Computed values

We ran r2SCAN+rVV10 on SrZnGe2 [Cmcm] and found that its compression modulus is 60 GPa.
We ran r2SCAN on Fe6Ga2Al [Cm] and found that its compression modulus is 154 GPa.
We ran r2SCAN on Gd3CdO [Pm-3m] and found that its compression modulus is 78 GPa.
When TiTa4W3 [Pmmm] is calculated with r2SCAN, the compression modulus is 228 GPa.
We ran r2SCAN+rVV10 on cation-ordered orthorhombic ZnTiN2 and found that its compression modulus is 174 GPa.
We ran PBEsol on TiSnSb [Fddd] and found that its compression modulus is 95 GPa.
When Hf2Ni3Rh3 [Pmmm] is calculated with r2SCAN, the compression modulus is 212 GPa.
We ran r2SCAN+rVV10 on Co2Sn13 [P-1] and found that its compression modulus is 58 GPa.
We ran r2SCAN+rVV10 on CuMgO2 [C2/m] and found that its compression modulus is 158 GPa.
When Zr5Pb2C3 [R-3m] is calculated with r2SCAN, the compression modulus is 139 GPa.
When PtAs [P-3m1] is calculated with PBEsol, the compression modulus is 134 GPa.
When NiGeO2 [P21] is calculated with r2SCAN+U, the compression modulus is 61 GPa.
We ran r2SCAN on KPd2P4 [I4/mmm] and found that its compression modulus is 91 GPa.
When ScBe3As3 [R-3] is calculated with r2SCAN+rVV10, the compression modulus is 83 GPa.
We ran r2SCAN on 3R-CuFeO2 and found that its compression modulus is 160 GPa. Measurements on CuFeO2 (R-3m) find a bulk modulus of 156 GPa (3-layer polytype, powder, high-pressure XRD to 10 GPa).
When MnZrO3 [R-3] is calculated with r2SCAN+U, the compression modulus is 156 GPa.
We ran r2SCAN on Zr3AsTe3 [P63/m] and found that its compression modulus is 50 GPa.
We ran r2SCAN on Zr6Ga2O [Fm-3m] and found that its compression modulus is 125 GPa.
When Dy5CoBi2 [Pnma] is calculated with r2SCAN+rVV10, the compression modulus is 61 GPa.
When Fe6CoSi [R3m] is calculated with r2SCAN, the compression modulus is 180 GPa.
When Zr3TiPb2N2 [P3m1] is calculated with r2SCAN, the compression modulus is 134 GPa.
When HfGeSe [P4/nmm] is calculated with r2SCAN, the compression modulus is 117 GPa.
When SnMo7(P2O7)8 [P-1] is calculated with r2SCAN+U, the compression modulus is 61 GPa.
When CoNiSi3 [P63mc] is calculated with r2SCAN, the compression modulus is 178 GPa.